First-principles data

LDA gives Ta2NbN3 in Cm, No. 8 (biaxially strained by -2.4% in the (001) plane, cell otherwise fixed) a near-Fermi-level density of states (DOS, window half-width ≈ 0.2 eV) of 0.063 states/eV per atom, a strain energy of 36.88 meV atom⁻¹ and a direction-averaged in-plane stress σip (positive for tension) of -24.93 GPa.

GGA-PBE gives B2 TiCu in Pm-3m, No. 221 a near-Fermi-level density of states (DOS, window half-width ≈ 0.2 eV) of 0.918 states/eV per atom, a mean Fermi speed of 2.802 10⁵ m/s, a spin polarisation in the vicinity of the Fermi level of -2.59 % and a largest single-site spin moment (m_max) of 0.427 μ_B.

GGA-PBE predicts that SnHfGe2 in R3m has a near-Fermi-level density of states (DOS, window half-width ≈ 0.2 eV) of 0.140 states/eV per atom.

WC predicts that cubic Laves phase SrIr2 has a near-Fermi-level density of states (DOS, window half-width ≈ 0.2 eV) of 1.088 states/eV per atom.

GGA-PBE predicts that GeSiCSn in Pmm2, No. 25 (at p = 8 GPa) has a near-Fermi-level density of states (DOS, window half-width ≈ 0.2 eV) of 0.250 states/eV per atom and a mean Fermi speed of 8.667 10⁵ m/s.

GGA-PBE predicts that Ir2PdNiGe4 in Pm, No. 6 has a near-Fermi-level density of states (DOS, window half-width ≈ 0.2 eV) of 0.232 states/eV per atom.

GGA-PBE gives a two-dimensional (2D) nanosheet of Ti2SSe3 a near-Fermi-level density of states (DOS, window half-width ≈ 0.2 eV) of 0.220 states/eV per atom.

r²SCAN gives Ni in Fm-3m (-1% biaxial strain in the (111) plane) a near-Fermi-level density of states (DOS, window half-width ≈ 0.2 eV) of 1.242 states/eV per atom, a mean Fermi speed of 3.518 10⁵ m/s, a spin polarisation in the vicinity of the Fermi level of -77.18 % and a largest single-site spin moment (m_max) of 0.728 μ_B. In the lab, unstrained Ni (Fm-3m) shows an ordered moment of 0.62 μB (for Ni, neutron scattering).

r²SCAN predicts that Ag3Zn3CdSn in Pmm2, No. 25 (remark: doubtful) has a near-Fermi-level density of states (DOS, window half-width ≈ 0.2 eV) of 0.264 states/eV per atom.

GGA-PBE gives Mn6InGaC2 in P4/mmm, No. 123 ((001)-plane biaxial strain: -3%) a near-Fermi-level density of states (DOS, window half-width ≈ 0.2 eV) of 0.648 states/eV per atom, a spin polarisation in the vicinity of the Fermi level of -47.26 %, a largest single-site spin moment (m_max) of 2.545 μ_B and a direction-averaged in-plane stress σip (positive for tension) of -16.27 GPa.

SCAN predicts that PtPd3SiGe3 in Pm, No. 6 has a near-Fermi-level density of states (DOS, window half-width ≈ 0.2 eV) of 0.279 states/eV per atom.

RPBE gives LiOsO3 in R-3c a near-Fermi-level density of states (DOS, window half-width ≈ 0.2 eV) of 0.537 states/eV per atom.

GGA-PBEsol gives TaZrN2 in P3m1, No. 156 a near-Fermi-level density of states (DOS, window half-width ≈ 0.2 eV) of 0.710 states/eV per atom and a mean Fermi speed of 2.897 10⁵ m/s.

revTPSS gives MnBi in P63/mmc, No. 194 (at p = 4.5 GPa) a near-Fermi-level density of states (DOS, window half-width ≈ 0.2 eV) of 0.438 states/eV per atom, a mean Fermi speed of 6.197 10⁵ m/s, a spin polarisation in the vicinity of the Fermi level of 10.19 % and a largest single-site spin moment (m_max) of 3.367 μ_B. Measurements on MnBi (P63/mmc) find an ordered moment of 3.9 μB (for Mn, at 5 K, by neutron diffraction, on a single crystal).

r²SCAN predicts that Mo2Pt3Pd in Pmm2, No. 25 ((001)-plane biaxial strain: +2%) has a near-Fermi-level density of states (DOS, window half-width ≈ 0.2 eV) of 0.612 states/eV per atom.

GGA-PBE predicts that Fe3Rh2Co3Ga2 in P4mm has a near-Fermi-level density of states (DOS, window half-width ≈ 0.2 eV) of 0.526 states/eV per atom, a spin polarisation in the vicinity of the Fermi level of -38.40 % and a largest single-site spin moment (m_max) of 2.977 μ_B.

GGA-PBE predicts that Ti2MnCN2 in P3m1, No. 156 has a near-Fermi-level density of states (DOS, window half-width ≈ 0.2 eV) of 0.533 states/eV per atom, a spin polarisation in the vicinity of the Fermi level of -3.20 % and a largest single-site spin moment (m_max) of 1.821 μ_B.

r²SCAN predicts that Co2NiSi6 in Immm, No. 71 has a near-Fermi-level density of states (DOS, window half-width ≈ 0.2 eV) of 0.207 states/eV per atom.

GGA-PBE gives CuPt-ordered Ga2AsSb in R3m, No. 160 a near-Fermi-level density of states (DOS, window half-width ≈ 0.2 eV) of 0.032 states/eV per atom.

r²SCAN gives Ti2CS2 in I4/mmm, No. 139 (remark: doubtful) a near-Fermi-level density of states (DOS, window half-width ≈ 0.2 eV) of 0.191 states/eV per atom.

GGA-PBEsol gives CaHgF3 in R3c, No. 161 a near-Fermi-level density of states (DOS, window half-width ≈ 0.2 eV) of 0.429 states/eV per atom.

r²SCAN gives NiRu in P4/mmm, No. 123 (with the lattice vectors of NiFe) a near-Fermi-level density of states (DOS, window half-width ≈ 0.2 eV) of 1.074 states/eV per atom, a mean Fermi speed of 4.584 10⁵ m/s and a largest single-site spin moment (m_max) of 0.000 μ_B.

rev-vdW-DF2 predicts that CsCl-type SiRu in Pm-3m, No. 221 (with the lattice vectors of AlRu) (remark: doubtful) has a near-Fermi-level density of states (DOS, window half-width ≈ 0.2 eV) of 0.131 states/eV per atom.

WC predicts that W2Mg3 in Fmmm, No. 69 (with the lattice vectors of W2Al3) has a near-Fermi-level density of states (DOS, window half-width ≈ 0.2 eV) of 0.436 states/eV per atom.